When Al2GaN3 in C222 (at 2.5 GPa) is calculated with r²SCAN, the lattice constant a is 4.398 Å, the lattice constant b is 13.19 Å, the lattice constant c is 4.391 Å, the density is 4.321 g/cm³, the mean distance to the nearest neighbour is 1.892 Å and the shortest distance from Ga to its first shell of neighbours is 1.943 Å.

Experiment gives unstrained BaO3Ti (phase not stated) an electron mass of 10 m_e (smallest effective mass, slightly oxygen-deficient). When cubic BaO3Ti (+3% biaxial strain in the (001) plane, other dimensions held) is calculated with PBE, the mean electron mass is 0.65 m_e.

When CdIn2Se2Te2 in C2 (-1.5% uniaxial strain along [100]) is calculated with HSE06, the calculated smallest direct gap is 1.194 eV.

In the lab, O5V2 (Pmmn) at ambient pressure shows a highest zone-centre phonon of 992 cm⁻¹ (Raman spectroscopy). We ran PBE+U+D3(BJ)-ATM on α-O5V2 in Pmmn (at 2 GPa) (remark: without LO-TO splitting) and found that its top optical phonon is 1018 cm-1.

When AsLiSe2 in C2/m (started as C2/m) is calculated with PBE+D3 (remark: without LO-TO splitting), the top optical phonon is 267 cm-1.

We ran PET-MAD-S 1.6 (machine-learned potential) on YScN2 in P4/mmm and found that its elastic constant C44 is 138.1 GPa, its Poisson's ratio (Hill average) is 0.172, its longitudinal speed of sound in a polycrystal is 8.187 km/s, its transverse speed of sound in a polycrystal is 5.154 km/s and its elastic Debye temperature is 715.7 K.

We ran PBE on Li2NbO6Sb in R3 (R3 order with 100% unlike pairs) (remark: doubtful: it includes the strain energy of another functional's geometry) and found that its energy relative to the R3 order with 46% unlike pairs is -45.02 meV/atom.

When GeN8Si5 in I-4 is calculated with HSE06, the calculated smallest direct gap is 5.266 eV.